{"formula": "ordered In0.25Ga0.75N", "sg": "No. 156", "case": "substitutional Pb impurity at the Ga site (PbGa) (site 1 of 3), 1 in 12", "xc": "vdW-DF-cx", "remark": "doubtful: it includes the strain energy of another functional's geometry", "ΔE_sub [eV]": 3.72}
{"formula": "BaCaF4", "sg": "R-3m", "case": "(11-20) surface, 4.1 Å film", "xc": "PBEsol", "valence band maximum below the vacuum level [eV]": 6.87}
{"formula": "ThSiO4 (thorium silicate)", "sg": "No. 141", "case": "(110) surface, 7.6 Å film", "xc": "r2SCAN+D3(BJ)-ATM", "valence band maximum below the vacuum level [eV]": 7.23}
{"formula": "TiMoN2(11-20) slab", "sg": "No. 187", "case": "8.5 Å film", "xc": "LDA", "remark": "doubtful: it includes the strain energy of another functional's geometry", "surface energy γ [J/m2]": 3.24}
{"formula": "3R-MoSSe", "case": "2D sheet, 2 layers", "xc": "LDA+SOC", "remark": "doubtful", "electron affinity (EA) [eV]": 3.89}
{"formula": "WSiGe", "sg": "No. 59", "xc": "MACE-MPA-0 (machine-learned potential)", "mean atomic volume [Å^3/atom]": 14.4}
{"formula": "ZrTiSi2", "sg": "Pmn21", "case": "neutral Si interstitial, 32-atom cell", "xc": "LDA", "density of states within about 0.4 eV of the Fermi energy [states/eV per atom]": 0.437}
{"formula": "Na8HfO6", "sg": "R-3", "xc": "PBEsol", "E_form [eV atom⁻¹]": -1.77}
{"formula": "Hf2ZrSe4S2", "case": "2D sheet", "xc": "PBE", "calculated bandgap [eV]": 0.45}
{"formula": "PdAl2O4 (palladium aluminate)", "sg": "No. 227", "xc": "PBEsol", "density of states within about 0.4 eV of the Fermi energy [states/eV per atom]": 0.592}
{"formula": "gray antimony (Sb)", "case": "neutral H interstitial (H_i), 32-atom cell", "xc": "LDA", "remark": "doubtful", "density of states within about 0.4 eV of the Fermi energy [states/eV per atom]": 0.262}
{"formula": "Al2Cu", "sg": "No. 63", "case": "substitutional Hg impurity at the Al site (HgAl) (next to 8 Al and 4 Cu), 1 in 24", "xc": "PBEsol", "density of states within about 0.4 eV of the Fermi energy [states/eV per atom]": 0.326}
{"formula": "zinc-blende gallium nitride", "sg": "No. 216", "xc": "PBEsol", "mean atomic volume [Å^3/atom]": 11.4, "lab value": "GaN (P63mc): volume = 11.52 Å³/atom (diffraction)"}
{"formula": "Ge2Sb4SeTe7", "sg": "No. 1", "case": "neutral Te monovacancy (VTe) (site 5 of 7), 28-atom cell", "xc": "HSE06@PBE", "remark": "doubtful", "calculated widest gap in the density of states around EF [eV]": 0.448, "calculated HOMO-LUMO energy gap ΔEHL [eV]": 0.448}
{"formula": "Ga3AlAs2PSb", "sg": "No. 6", "xc": "r2SCAN+D3(BJ)", "remark": "doubtful: it includes the strain energy of another functional's geometry", "formation energy referenced to the Pmm2 phases of Ga3AlAs3Sb and Ga3AlP3Sb [meV per atom]": 5.355}
{"formula": "Ag3NbTeS3", "sg": "No. 160", "xc": "PBEsol", "incompressibility [GPa]": 28}
{"formula": "Pd2NiIr5Si8", "sg": "No. 8", "xc": "PBEsol", "calculated bandgap [eV]": 0.00}
{"formula": "ordered Cd0.5Zn0.5Se(11-20) slab", "sg": "No. 156", "case": "8.3 Å film", "xc": "HSE06@PBE", "electron affinity (EA) [eV]": 3.78}
{"formula": "Bi3SbTe6", "case": "2D sheet", "xc": "PBE0@PBE", "electron affinity (EA) [eV]": 3.85}
{"formula": "ordered Sn0.5Ge0.5O2(010) slab", "sg": "No. 65", "case": "13.1 Å film", "xc": "HSE06@PBE", "calculated lowest direct band-gap energy E_dir [eV]": 2.606}
{"formula": "LaSe", "case": "(110) film, about 8 Å thick", "xc": "r²SCAN", "density of states within about 0.2 eV of the Fermi energy [states/eV per atom]": 0.568}
{"formula": "In2GaAsP2", "sg": "Cc", "case": "(010) surface, 12.3 Å film", "xc": "r2SCAN+D3(BJ)", "calculated lowest direct band-gap energy E_dir [eV]": 1.493}
{"formula": "Ba2SrZr2SnO9", "sg": "No. 65", "xc": "MACE-MPA-0 (machine-learned potential)", "incompressibility [GPa]": 144}
{"formula": "Ga3PAs2", "sg": "P3m1", "case": "neutral P-on-As antisite (site 1 of 2), under -0.75% of biaxial strain in the (0001) plane ({111} on the underlying cubic axes), 24-atom cell, from the pure elements", "xc": "MACE-MPA-0 (machine-learned potential)", "formation energy E_f [eV]": -0.21}